Simulation summary

cubic Y₂EuO₄ [Fd3̄m, No. 227] was studied in HSE06, where its calculated minimum direct band gap equals 2.26 eV and its calculated E_gap with SO coupling equals 1.94 eV. tetragonal LiBO₂ was studied in HSE06, where its calculated minimum direct band gap equals 9.28 eV. Experiment gives LiBO2 (P21/c) an optical gap of 7.56 eV (vacuum-UV transmission cutoff). Within r2SCAN0, orthorhombic AgSbSiO₅ [Pnna, No. 52] is found to have a calculated minimum direct band gap of 4.84 eV, a volumetric mass density of 5.28 g/cc and a ΔE vs. competing phases of 22 meV atom⁻¹. Within HSE06, orthorhombic CaB₂O₄ [Pbcn, No. 60] is found to have a calculated minimum direct band gap of 7.30 eV. Within HSE06, layered perovskite TiSr₂O₄ is found to have a calculated minimum direct band gap of 3.76 eV, a volumetric mass density of 5.05 g/cc and a ΔE vs. competing phases of -11 meV atom⁻¹. Measurements on it find a density of 4.7 g/cm³. Within HSE06, tetragonal GaZn₂AgS₄ [I4̄2m, No. 121] is found to have a calculated minimum direct band gap of 2.66 eV, a calculated E_gap with SO coupling of 2.65 eV, a volumetric mass density of 4.35 g/cc and a ΔE vs. competing phases of 8 meV atom⁻¹. Within HSE06, monoclinic ThTe₂I₂ [C2/m, No. 12] is found to have a calculated minimum direct band gap of 1.33 eV and a calculated E_gap with SO coupling of 1.14 eV. SmMoO4Cl [C2/m] was studied in HSE06 (remark: 4f levels left out), where its calculated minimum direct band gap equals 4.29 eV. tetragonal Nb₂Bi₂PbO₉ [I4/mmm, No. 139] was studied in HSE06, where its calculated minimum direct band gap equals 3.63 eV, its volumetric mass density equals 8.43 g/cc and its ΔE vs. competing phases equals 42 meV atom⁻¹. Within HSE06, orthorhombic SrCsBr₃ [Pnma, No. 62] is found to have a calculated minimum direct band gap of 5.80 eV. Within HSE06, tetragonal MgAg₂SiSe₄ [I4̄, No. 82] is found to have a calculated minimum direct band gap of 2.25 eV. Within r2SCAN+U, orthorhombic Ni₅GeO₁₀B₂ [Pmc2₁, No. 26] is found to have a calculated minimum direct band gap of 0.84 eV. monoclinic ZrCrO₄ [C2/c, No. 15] was studied in r2SCAN+U, where its calculated minimum direct band gap equals 1.03 eV. Within r2SCANh, orthorhombic GaO [Imm2, No. 44] is found to have a calculated minimum direct band gap of 2.82 eV, a calculated E_gap with SO coupling of 2.82 eV, a volumetric mass density of 4.68 g/cc and a ΔE vs. competing phases of 37 meV atom⁻¹. LaSiBO₅ stillwellite [P3₁, No. 144] was studied in r2SCANh, where its calculated minimum direct band gap equals 6.67 eV, its calculated E_gap with SO coupling equals 6.65 eV, its volumetric mass density equals 4.66 g/cc and its ΔE vs. competing phases equals -28 meV atom⁻¹. tetragonal CdAg₂SiSe₄ [I4̄2m, No. 121] was studied in HSE06, where its calculated minimum direct band gap equals 1.44 eV.